Computed values

Co2PdPtGe2 (Amm2) by r²SCAN -> volume 14 Å³/atom
Co6Ir (I4/mmm) by r²SCAN -> volume 12 Å³/atom
Ti5CrB9 (Cmcm) by r²SCAN -> volume 9 Å³/atom
TlYNbO2 (P1) by r²SCAN -> volume 18 Å³/atom
GaTiTaO6 (P-421m) by r2SCANh -> volume 11 Å³/atom
CuTi2SbO6 (Cmmm) by r2SCAN+rVV10 -> volume 11 Å³/atom
CoPtO3 (R-3) by r2SCAN+U -> volume 11 Å³/atom
NpBN (Cmcm), non-spin-polarized by r²SCAN -> volume 11 Å³/atom
CoRhGe (Cmcm) by r²SCAN -> volume 13 Å³/atom
Ti6CO2 (P-31m) by r²SCAN -> volume 12 Å³/atom
InGaGe2Te (R3m) by r2SCAN+rVV10 -> volume 26 Å³/atom
KCoO2 (Pna21) by r2SCAN+U -> volume 15 Å³/atom; vs observed: KCoO2 (P4/nmm): volume 14.36 Å³/atom (diffraction)
CeY2Fe9 (R-3m) by r²SCAN -> volume 16 Å³/atom
BaWC2 (P1) by r2SCAN+rVV10 -> volume 19 Å³/atom
AgAu(OH)2 (P1) by r2SCAN+rVV10 -> volume 11 Å³/atom
MgB12H9 (Cm) by r²SCAN -> volume 12 Å³/atom